[DFT (r2SCAN)] nickel arsenide sulfide (space group Pmn2₁, No. 31): mean atomic volume = 15.8 Å³/atom [lab value: NiAsS (P213): volume 15.34 Å³/atom (diffraction)]
[DFT (r2SCAN)] Ca₂PdPt₃As₄ (space group P4̄m2, No. 115): ρλ product along the least favorable axis = 28.0 ×10⁻¹⁶ Ω m²
[DFT (r2SCAN)] V₄W₄Cr (space group I4/mmm, No. 139): interband ε2 at 0.5 eV = 62, interband ε2 at 0.75 eV = 44, interband ε2 at 1 eV = 33, interband ε2 at 1.25 eV = 29, interband ε2 at 1.5 eV = 29, interband ε2 at 2 eV = 25
[r2SCAN+rVV10 shifted to the HSE06 gap] Cs2K2HgSb2 (space group R-3m): static refractive index n(0) = 2.42, electronic contribution to the dielectric constant = 5.87, refractive index n (λ = 589 nm) = 3.34, long-wavelength birefringence = 0.755, optical anisotropy Δn (589 nm) = 1.983, absorption threshold for vertical transitions at α = 1 μm⁻¹ = 1.90 eV
[DFT (r2SCAN)] Mg₆PdIn (space group P4/mmm, No. 123): In quadrupolar coupling constant CQ (absolute value) = 67.3 MHz, frequency of the uppermost In NQR line = 11.2 MHz
[DFT (r2SCAN)] Pt7ZnGe2 (space group I4/mmm): ⟨ε2^inter⟩ (800–2500 nm) = 54
[r2SCAN+rVV10] RbPuGeS4 (space group P-1): mean atoms-in-molecules (AIM) basin volume for Rb = 28.2 Å³, mean atoms-in-molecules (AIM) basin volume for Pu = 20.5 Å³, mean atoms-in-molecules (AIM) basin volume for Ge = 12.2 Å³, mean atoms-in-molecules (AIM) basin volume for S = 31.0 Å³
[DFT (r2SCAN)] MnZr₅N₆ (space group C2/m, No. 12): stiffness coefficient c44 = 159 GPa, stiffness coefficient c55 = 160 GPa, stiffness coefficient c66 = 150 GPa, stiffness coefficient c15 = -17.1 GPa, stiffness coefficient c25 = 18.4 GPa, stiffness coefficient c35 = 0.8 GPa
[r2SCAN + SOC] Na₄CdTeO₆ (space group C2, No. 5): valence-band spin splitting = 12 meV, spin-orbit-induced spin splitting in the conduction band = 0.00 meV
[DFT (r2SCAN)] Zn₃Al₂Cr₁₂Se₂₄ (space group I4̄m2, No. 119): magnetic moment per atom = 0.88 μB per atom
[DFT (r2SCAN)] CsBa2PuO5 (space group Immm): electron effective mass along [001] = 16 m_0, me*[010] = 21 m_0, me*[100] = 34 m_0
[DFT (r2SCAN)] Rh₂MnSi (space group P4/mmm, No. 123): real relative permittivity (n² − k²) at 633 nm = 3.6, ε″(633 nm) = 15
[DFT (r2SCAN)] YZr₃Fe₈ (space group R3m, No. 160): mean atoms-in-molecules (AIM) basin volume for Y = 14.2 Å³, mean atoms-in-molecules (AIM) basin volume for Zr = 15.0 Å³, mean atoms-in-molecules (AIM) basin volume for Fe = 15.6 Å³
[DFT (r2SCAN)] KNa2PtO2 (space group Pnnm): cohesive energy with SOC = 3.45 eV atom⁻¹
[DFT (r2SCAN)] SrAl(PO₄)₂ (space group P3̄m1, No. 164): unscreened Drude plasma energy = 1.33 eV, lowest principal unscreened plasma frequency = 1.26 eV, lowest plasmon energy ħω_pl = 1.32 eV, energy width of the transparent range above the plasmon = 7.62 eV, αs (opaque sample) = 80 %, daylight transmittance of a 10 nm film = 93 %
[DFT (r2SCAN)] LaMn₂GeP (space group I4mm, No. 107): La 5d projected DOS at the Fermi level (states/eV per La atom) = 0.74, La 4f projected DOS at the Fermi level (states/eV per La atom) = 0.053, Mn 3d projected DOS at the Fermi level (states/eV per Mn atom) = 0.38, Ge 4s projected DOS at the Fermi level (states/eV per Ge atom) = 0.016, Ge 4p projected DOS at the Fermi level (states/eV per Ge atom) = 0.13, P 3p projected DOS at the Fermi level (states/eV per P atom) = 0.12